Computed values

crystal & symmetry & system & method & result & experiment \\
\hline
(11$\bar{2}$0)-oriented Co$_{3}$Fe$_{3}$Ni surface & R3m, rhombohedral & 6.2-Å-thick slab & r²SCAN & work function 4.12 eV & - \\
AuBr$_{4}$Cl$_{2}$Cs$_{2}$Cu & I4/mmm, tetragonal & - & PBEsol & elastic Debye temperature 133.6 K & - \\
S$_{6}$SnTiZr & - & neutral Zr$_{Sn}$ center in a sheet, 36-atom host supercell & LDA & ionization energy 6.50 eV & - \\
BiCu$_{4}$Mg & F$\bar{4}$3m, cubic & As$_{Bi}$ center, 1 out of 4 & SG4 & substitution energy -0.05 eV & - \\
Cd$_{2}$MgS$_{2}$Te$_{2}$Zn & Cmm2, orthorhombic & - & HSE03 & calculated band gap 1.48 eV & - \\
B$_{2}$Ir & Pmmn, orthorhombic & - & rVV10 & calculated band gap 0.00 eV & - \\
F$_{4}$Pd & Cmce, orthorhombic & nanosheet, 3 monolayers & MS1 & work function 9.47 eV & - \\
S$_{4}$SnTe & C2/m, monoclinic & nanosheet, 3 monolayers & r²SCAN+D3(BJ)-ATM+SOC & calculated smallest direct gap 1.109 eV & - \\
CoNi$_{2}$RuSi$_{8}$ & I4/mmm, tetragonal & neutral Ni$_{Si}$ center (site 2 of 2), 24-atom host supercell & r²SCAN & mean outward shift of the defect site's first shell of neighbours 0.000 Å; largest shift of a host atom 0.095 Å & - \\
16H polytype of CdI2 & P63mc & sheet, 2 layers & HLE16 & ionization energy 8.06 eV & - \\
Au$_{2}$In$_{3}$PtSc$_{3}$ & P31m, trigonal & Cd$_{Au}$ center, 1 out of 6 & PBEsol & substitution energy 1.19 eV & - \\
YInO3 & Pnma & - & DD-PBE0 & calculated widest gap near the Fermi level 4.917 eV; calculated gap between filled and empty levels 4.917 eV & YInO3 (P63cm): band gap 3.8 eV (powder, diffuse reflectance edge) \\
Al$_{5}$Ni$_{4}$Ti & P4/mmm, tetragonal & - & HSE12s & density of states within about 0.2 eV of the Fermi level 0.353 states/eV per atom & - \\
Ca2AuN & Cmcm & - & PET-OMat-S (machine-learned potential) & volume 20.2 Å³ per atom & volume 19.89 Å³/atom (diffraction) \\
MgLaPd2Ga & I-4m2 & - & r²SCAN & lattice constant a 4.155 Å; lattice constant c 11.84 Å & - \\
(110)-oriented HHfN surface & F$\bar{4}$3m, cubic & 5.2-Å-thick slab & sX-LDA & calculated band gap 1.73 eV & - \\